Calculated properties

When a neutral In-on-Sc antisite in ScPtIn [P31m] (27-atom cell) is calculated with PBEsol, the average outward displacement of the defect's nearest neighbors is 0.001 angstrom and the maximum atomic displacement in the host lattice is 0.066 angstrom.
We ran PET-OMAD-S (machine-learned potential) on silicon and found that its B0 is 88 GPa. In experiments on it, the bulk modulus is 97.83 GPa (single crystal, from elastic constants).
We ran PBE on C54 titanium disilicide [Fddd, No. 70] and found that its density of states N(E) averaged over approximately EF ± 0.4 eV is 0.359 states/eV per atom.
When a (001) film of scandium nitride (about 11 Å thick, with Y for the outermost Sc) is calculated with LAK, the ionisation energy is 2.5 eV.
We ran LDA on 3R-molybdenum disulfide and found that its calculated smallest direct gap is 1.779 eV.
We ran SevenNet-0 (machine-learned potential) on tungsten chromium silicide (WCrSi₄) [Cmmm, No. 65] and found that its Voigt–Reuss–Hill shear modulus is 75.91 GPa, its E_Hill is 204.4 GPa, its Poisson's ratio (Voigt–Reuss–Hill average) is 0.346, its longitudinal acoustic velocity (polycrystalline average) is 6.559 km/s, its aggregate shear-wave velocity VS is 3.181 km/s and its elastic-constant Debye temperature TD is 454.4 K.
We ran AM05 on In₅N₄As(100) surface [Imm2, No. 44] (7.3 Å film) and found that its E_vac − E_CBM is 4.3 eV.
When SiSn(100) surface [Pmma, No. 51] (4.1 Å film, hydrogen-capped) is calculated with HSE06, the calculated band-gap energy is 2.5 eV.
We ran PBE on a sheet of molybdenum diselenide and found that its vacuum work function is 5.0 eV.
We ran PBE on C1b MnPtSb(110) surface (11.0 Å film) and found that its magnetization M is 1.4 Bohr magnetons per atom.
When hafnium zirconium titanium oxide (HfZrTi₂O₈) [Pm, No. 6] is calculated with PBEsol, the density is 3.717 g/cm3, the ⟨dNN⟩ is 1.893 angstrom, the lattice parameter along the a axis is 6.131 angstrom, the b-axis length is 3.851 angstrom, the lattice parameter c is 9.336 angstrom and the angle between the a and c axes of the conventional cell is 90.03 degrees.
We ran HSE06 on a neutral In-on-Al antisite (In_Al) in indium aluminum phosphide (InAlP₂) [P4̄m2, No. 115] (32-atom cell) (remark: doubtful) and found that its calculated maximum gap around the Fermi energy is 2.164 eV. When In0.5Al0.5P (zincblende random alloy, F-43m) is measured, the smallest direct gap is 2.6 eV (film, low-temperature optical absorption).